Computed values

Within TASK, ordered Sn0.125Si0.375Ge0.5 (space group #38) ((001) in-plane biaxial strain of +2.4%, no out-of-plane cell relaxation) is found to have a calculated Eg^dir of 0.659 eV.
Within MACE-MPA-0 (machine-learned potential), V3Mn3Ga2N2 (space group #115) is found to have a formation enthalpy of -0.53 eV per atom.
Within PBE+D3(BJ), Li2GeTeO6 (space group #146) ((11-20) plane strained biaxially by -1.5%) is found to have an electron band mass of 0.54 mₑ.
Zr8CN7 (space group #12) ([100] axis strained uniaxially by +3.6%) was studied in PBE, where its volume equals 12.5 Å3/atom.
ordered TiNiGe0.5Si1.5 (space group #6) ((001) plane strained biaxially by +3%) was studied in LDA, where its volume equals 13.7 Å3/atom.
B4AlSbAs4 (space group #8) was studied in WC, where its direction-averaged hole mass mh (harmonic mean) equals 0.240 mₑ.
ordered W0.5Mo0.5N (space group #164) ((11-20) plane strained biaxially by +1%) was studied in r²SCAN, where its unit-cell edge length a equals 2.863 Å, its lattice constant c equals 17.38 Å, its volumetric mass density equals 12.54 g/cm³, its average nearest-neighbor distance ⟨dNN⟩ equals 2.179 Å, its d_min(N–first shell) equals 2.171 Å and its maximum first-shell N–neighbour separation r_max equals 2.217 Å.
Within PBEsol, wurtzite InP ([0001] axis strained uniaxially by +3%) (remark: without LO-TO splitting) is found to have a highest phonon wavenumber at q = 0 (without LO–TO splitting) of 315 cm^-1. In experiments on InP (F-43m), the highest zone-centre phonon is 304 cm⁻¹ (at room temperature, by Raman scattering, on a single crystal).